DFT results

LaInSi [Imma] | a learned potential, on a structure that the potential relaxed and DFT didn't | V_MLIP (MLIP-relaxed geometry, not DFT-relaxed) 24.43 Å3/atom | ΔEf with both energy and relaxation from an ML potential instead of DFT -0.630 eV per atom | ΔE_MLIP vs. competing phases (MLIP-relaxed, not DFT-relaxed) 44 meV per atom
2×10¹³ cm⁻³ Be-doped InP with +0.315% lattice strain | VASP (r2SCAN) | Eb 37.0 meV | root-mean-square radius 2.78 nm | carrier freeze-out temperature 46.0 K
YBi3(AsO4)4 [P1, No. 1] | r2SCAN | ε_STH − ε_VBM 2.25 eV | hole self-trapping energy 0.69 eV
RaCeN2 [P4/nmm, No. 129] | r2SCAN | magnetic moment per atom 0.00 μB per atom
KTh2Si6 [P6/mmm, No. 191] | PBE | magnetic moment per atom 0.00 μB per atom
PdSn3 [Cmce, No. 64] | r2SCAN+rVV10 | mean atomic volume 22.6 Å3/atom; vs expt.: volume 22.60 Å³/atom (diffraction)
BN: monolayer hexagonal BN with 2 B and 2 O added, and 1 N removed, structure fc8a4b | r2SCAN | energy relative to the starting structure -3.80 eV
CsBa2Au5Sn [P3m1, No. 156] | PBE | max. atomic moment 0.10 μB | μ0M 0.02 T | modulus of the electron spin polarization P(EF) 10 % | E(lowest non-FM order) − E(FM) 9 meV per magnetic atom